DFT results

Crystal & Symmetry & System & Theory & Remark & Result & experiment \\
\hline
MoCr4Al & F-43m & - & DFT (LDA) & - & volume 12.2 Å^3/atom & - \\
Mn4P2O9 & Pnma & - & r2SCAN+rVV10 & - & net magnetization 1.33 μB/atom & - \\
Pb₃S₂Te & P3̄m1 & ordered, space group P3̄m1, 17% unlike pairs & MACE-MPA-0 (machine-learned potential) & - & enthalpy of formation -0.49 eV per atom & - \\
W₂Se & C2/m & - & GFN1-xTB (tight binding) & - & volume 18.9 Å^3/atom & - \\
NaLaTi₂O₆ & P4/mmm & - & PET-OMAD-S (machine-learned potential) & - & volume 11.6 Å^3/atom & - \\
In₆AlSb₇ & R3m & - & PET-OMAD-S (machine-learned potential) & - & volume 33.8 Å^3/atom & - \\
Mo2Re2S7Se & P3m1 & at 0.5 GPa & r2SCAN+D3(BJ) & - & cell length a 3.206 Å; c 24.21 Å; calculated density 6.687 g/cc; average nearest-neighbor distance 2.401 Å; minimum distance from Re to its nearest neighbors 2.374 Å; longest Re–X distance (X = first-shell neighbor) 2.389 Å & - \\
Nb3C4 & Immm & - & RPA@r2SCAN & - & enthalpy of formation 0.24 eV per atom & - \\
La2MnPd3P4 & P-4m2 & - & DFT (PBEsol) & not the ground state & lowest optical phonon frequency at Γ (imaginary shown as negative) 77.33 cm^-1 & - \\
Co₇Al₂ & P3̄m1 & - & PET-OMat-S (machine-learned potential) & - & volume 11.4 Å^3/atom & - \\
Ag₇Zr₆F₃₁ & R3̄ & +0.5% [112̄0] uniaxial strain & PET-OMat-S (machine-learned potential) & - & volume 13.1 Å^3/atom & unstrained Ag7Zr6F31 (R-3): volume 12.61 Å³/atom (diffraction) \\
LaAlSe2 & Cm & at 6 GPa & GW (G0W0@r2SCAN) & - & median optical transition energy E_med 4.570 eV & - \\
Ti₄CrMoPt₂ & P4/mmm & keeping the Ti₄CrMoCo₂ lattice & MS-B86bl & doubtful: the cells may be in different spin or electronic states, so their differences needn't come from the stated change & D(E) averaged from about 0.2 eV below to about 0.2 eV above E_F 0.625 states/eV per atom & - \\
Ru₅Co₃ & Im3̄m & - & DFT (PBEsol) & doubtful & lowest optical phonon frequency at Γ (imaginary shown as negative) -226.1 cm^-1 & - \\
ordered AlP₀.₂As₀.₆Sb₀.₂ & C2 & ordered, space group C2, 50% unlike pairs & DFT (r2SCAN) & - & enthalpy of formation -0.55 eV per atom & - \\
NiFe & P4₂/mmc & starting symmetry: Pmmm & DFT (r2SCAN) & - & volume 11.2 Å^3/atom & NiFe (P4/mmm): volume 11.49 Å³/atom (diffraction) \\
KScIn₂Br₆ & R3 & under an applied pressure of 6 GPa & evGW@r2SCAN & - & calculated lowest direct bandgap 4.574 eV & - \\
C₂H₉N₁₁O₈ & C2/c & under an applied pressure of 1 GPa & rVV10 & doubtful: two programs disagree under rVV10 & average electron effective mass 5.28 m₀ & - \\
C₄H₆S₄ & P2₁/c & - & HSE06+D3(BJ) & - & calculated E_gap 1.85 eV & - \\
Ta3V2Mo4 & P-3m1 & - & DFT (r2SCAN) & - & volume 15.8 Å^3/atom & - \\
Ti₇Sn₄ & R3̄m & - & MACE-MPA-0 (machine-learned potential) & - & Hill shear modulus 25.61 GPa; Hill Young's modulus E_H 70.97 GPa; second-order elastic constant C11 151.8 GPa; second-order elastic constant C12 83.52 GPa; second-order elastic constant C13 58.92 GPa; second-order elastic constant C33 228.8 GPa & - \\
Co₄NiPt₄Cu & Cm & under an applied pressure of 3 GPa & DFT (r2SCAN) & - & net magnetization 1.00 μB/atom & - \\
Ir₂Ag₃ & R3̄m & - & SevenNet-l3i5 (machine-learned potential) & - & incompressibility 152 GPa & - \\
Fe₇Pt & I4/mmm & - & vdW-DF2 & - & volume 13.2 Å^3/atom & - \\
LaCu₂BiO₂Te₂ & Cmm2 & Cmm2-ordered & DFT (PBEsol) & doubtful: it relaxed to a cell whose proportions differ from the given one's by over 8% & volume 19.3 Å^3/atom & - \\
MnP₂ & P6/mmm & - & DFT (LDA) & not the ground state & net magnetization 0.00 μB/atom & - \\
CoOF & P4₁2₁2 & FM configuration & mTASK & - & max. atomic spin moment m_s 3.225 μ_B & - \\
PtSi₂ & Pnnm & - & rev-vdW-DF2 & - & Debye temperature from elastic wave velocities 383.3 K & - \\
NaMgSbI₆ & P312 & - & DFT (r2SCAN) & without LO-TO splitting & highest-frequency Γ mode without LO–TO splitting 207 cm^-1 & - \\
Pd₄In₃ & R3̄ & - & DFT (r2SCAN) & - & cell length a 12.17 Å; c 5.614 Å; calculated density 10.66 g/cc; average nearest-neighbor distance 2.740 Å & - \\
RbVCl₆ & C2/m & - & PET-OMat-S (machine-learned potential) & doubtful: it relaxed to a cell whose proportions differ from the given one's by over 8% & enthalpy of formation -1.44 eV per atom & - \\
Ag3Cd2AsO6 & C2/m & - & DFT (LDA) & - & D(E) averaged from about 0.4 eV below to about 0.4 eV above E_F 0.179 states/eV per atom & - \\